SCAN predicts that corundum (aluminum oxide) has a lattice constant a of 4.749 Å and a lattice constant c of 12.963 Å. In experiments on Al2O3 (R-3c), a = 4.758, c = 12.991 Å (α).
DFT-LDA predicts that KS$_4$SiYb in #4 has a lattice constant a of 6.325 Å, a lattice constant b of 6.122 Å, a lattice constant c of 8.436 Å and a cell angle β of 107.92 degrees. Experiment gives KS4SiYb (P21) a = 6.316, b = 6.557, c = 8.571 Å (single crystal, 298 K, single-crystal X-ray diffraction, on the paper's own axes).
PBE0 gives ZrW2O8 in P213 a lattice constant a of 9.199 Å. Measurements on it find a = 9.149 Å (298 K, powder X-ray diffraction).
r2SCAN meta-GGA predicts that Ba2TiO4 in P21/c has a lattice constant a of 6.148 Å, a lattice constant b of 7.682 Å, a lattice constant c of 11.873 Å and a cell angle β of 117.45 degrees.
DFT (PBEsol) gives cubic Laves phase Co$_2$Sc a lattice constant a of 6.743 Å. Measurements on it find a = 6.928 Å (MgCu2 type).
r2SCAN+rVV10 gives WTe2 in Pmn21 a lattice constant a of 3.500 Å, a lattice constant b of 6.278 Å and a lattice constant c of 14.383 Å. When it is measured, a = 3.496, b = 6.282, c = 14.073 Å (orthorhombic Td, earlier experimental lattice parameter, on the paper's own axes).
HSE06+D3 gives InBr in Cmcm a lattice constant a of 4.451 Å, a lattice constant b of 12.124 Å and a lattice constant c of 4.545 Å. When it is measured, a = 4.46, b = 12.39, c = 4.73 Å (diffraction, on the paper's own axes).
DFT (PBEsol) predicts that RbSn2Br5 in I4/mcm has a lattice constant a of 8.227 Å and a lattice constant c of 14.868 Å. When it is measured, a = 8.433, c = 14.735 Å (tetragonal, (NH4)Pb2Br5 type, 295 K, neutron powder diffraction).
HSE06 hybrid DFT predicts that tetragonal BTO in #99 has a lattice constant a of 3.949 Å and a lattice constant c of 4.144 Å. Measurements on it find a = 3.98, c = 4.018 Å (tetragonal).
RPBE predicts that Ba$_9$O$_{30}$SrTi$_{10}$ in #75 has a lattice constant a of 8.882 Å and a lattice constant c of 8.931 Å.
BEEF-vdW gives NaLiHSiB3O8 in P21/c a lattice constant a of 6.837 Å, a lattice constant b of 13.982 Å, a lattice constant c of 7.786 Å and a cell angle β of 124.20 degrees.
AM05 predicts that Ba2BiFeS5 in Pnma has a lattice constant a of 12.029 Å, a lattice constant b of 8.815 Å and a lattice constant c of 8.776 Å. Experimentally, Ba2BiFeS5 (Pnma) has a = 12.096, b = 8.893, c = 8.824 Å (orthorhombic Pnma, powder, 300 K, synchrotron XRPD Rietveld, on the paper's own axes).
RPBE gives rock-salt CoO in Fm-3m a lattice constant a of 4.294 Å. In experiments on CoO (Fm-3m), a = 4.25 Å (rock salt).
HSE06 hybrid DFT gives cryolite-type potassium hexafluoroyttrate in #14 a lattice constant a of 6.350 Å, a lattice constant b of 6.591 Å, a lattice constant c of 11.002 Å and a cell angle β of 124.34 degrees. When it is measured, a = 6.338, b = 6.543 Å (single crystal, single-crystal X-ray diffraction, on the paper's own axes).
r2SCAN meta-GGA gives rock-salt terbium nitride a lattice constant a of 4.929 Å. In experiments on it, a = 4.92 Å.
rev-vdW-DF2 predicts that B2 GaNi in #221 has a lattice constant a of 2.902 Å. In experiments on it, a = 2.886 Å (B2).